Calculated properties

1. orthorhombic NiGe (Pnma): PET-OMat-S (machine-learned potential) atomic volume 13.6 Å³ per atom; vs experimental value: volume 13.40 Å³/atom (diffraction)
2. trigonal Cu2LaSrSb2 (P-3m1): DFT-r2SCAN atomic volume 25.5 Å³ per atom
3. tetragonal Pt2Co (I4/mmm): MEAM (force field) atomic volume 14.0 Å³ per atom
4. monoclinic Ru4Ca3BaO12 (Pm): SevenNet-0 (machine-learned potential) atomic volume 12.3 Å³ per atom